Compound	Space group	System	Functional	Remark	Result	experiment
hcp Pt	P6_3/mmc, #194	-	LDA	doubtful	mean Fermi velocity 3.544 10⁵ m/s	-
cubic La2AgHg intermetallic	Fm-3m, #225	-	WC	-	mean Fermi velocity 3.615 10⁵ m/s	-
tetragonal In2PSb	P-4m2, #115	external pressure of 1.5 GPa	optB88-vdW	-	mean Fermi velocity 9.598 10⁵ m/s	-
orthorhombic PbHgTe2 (lead mercury telluride)	Amm2, #38	-	LDA	doubtful	mean Fermi velocity 4.353 10⁵ m/s	-
tetragonal TaCu2Al intermetallic	P4/mmm, #123	-	r²SCAN	-	mean Fermi velocity 6.486 10⁵ m/s	-
orthorhombic Hg3Ag intermetallic	Pmm2, #25	constrained to the Au3Ag lattice	WC	doubtful	mean Fermi velocity 13.11 10⁵ m/s	-
tetragonal Nb2MoRu intermetallic	P4/mmm, #123	constrained to the Nb2MoCo lattice	TPSS	doubtful	mean Fermi velocity 3.694 10⁵ m/s	-
cubic Ti3Sn intermetallic	Pm-3m, #221	under biaxial strain of -1.6% in the (001) plane	HSE06	-	mean Fermi velocity 2.524 10⁵ m/s; energy relative to the unstrained cell 2.233 meV/atom; mean in-plane stress, positive in tension -1.390 GPa	-
hexagonal NbAu2 intermetallic	P6/mmm, #191	under biaxial strain of -1.5% in the (11-20) plane	LDA	doubtful	mean Fermi velocity 5.696 10⁵ m/s	-
PuGe3	Pm-3m	-	PBEsol	not the ground state	mean Fermi velocity 2.103 10⁵ m/s; spin polarisation near the Fermi level 61.54 %; shear modulus (Hill average) 58.19 GPa; Young's modulus (Hill average) 144.5 GPa; elastic constant C11 160.2 GPa; elastic constant C12 59.80 GPa	-
VPt3	Pm-3m	+3% biaxial strain in the (001) plane, other dimensions held	PBEsol	doubtful	mean Fermi velocity 2.319 10⁵ m/s; energy relative to the unstrained cell 44.63 meV/atom	-
cubic YbZn intermetallic	Pm-3m, #221	constrained to the YbPt lattice	LDA	-	mean Fermi velocity 2.852 10⁵ m/s	-
InSb	P63/mmc	at 1 GPa	r²SCAN	doubtful	mean Fermi velocity 8.970 10⁵ m/s	-
bcc W	-	-1.5% strain applied along the [111] axis	LDA	-	mean Fermi velocity 8.063 10⁵ m/s	-
rhombohedral Ba2IrAu intermetallic	R3m, #160	under biaxial strain of -1.2% in the (0001) plane	LDA	-	mean Fermi velocity 2.345 10⁵ m/s; energy relative to the unstrained cell 4.007 meV/atom; mean in-plane stress, positive in tension -1.528 GPa	-
rhombohedral BaSrIrMg intermetallic	R3m, #160	under biaxial strain of +1.2% in the (0001) plane	r²SCAN	doubtful	mean Fermi velocity 3.543 10⁵ m/s	-
ZrPo	P63/mmc	-	r2SCAN+SOC	doubtful	mean Fermi velocity 3.546 10⁵ m/s	-
orthorhombic CaZn intermetallic	Cmcm, #63	-	PBEsol	doubtful	mean Fermi velocity 4.463 10⁵ m/s	-
L12 Fe3Pt	Pm-3m	-	LDA	-	mean Fermi velocity 2.890 10⁵ m/s; spin polarisation near the Fermi level -35.36 %; largest spin moment on one atom 2.603 μB	ordered moment 2.7 μB (for Fe)
SiPd2	I4/mmm	+1.12% shear strain between [100] and [001]	LDA	doubtful	mean Fermi velocity 7.654 10⁵ m/s	-
rhombohedral AgInSeTe	R3m, #160	under biaxial strain of +2.4% in the (0001) plane	WC	doubtful	mean Fermi velocity 3.160 10⁵ m/s	-
L12 Pt3Ag	Pm-3m, #221	+0.75% strain applied along the [111] axis	SCAN	-	mean Fermi velocity 4.175 10⁵ m/s	-
trigonal Te2Se	P-3m1, #164	-	mTASK	-	mean Fermi velocity 6.433 10⁵ m/s	-
tetragonal TiZnPb2 intermetallic	P4/mmm, #123	-	HSE03	doubtful	mean Fermi velocity 5.243 10⁵ m/s	-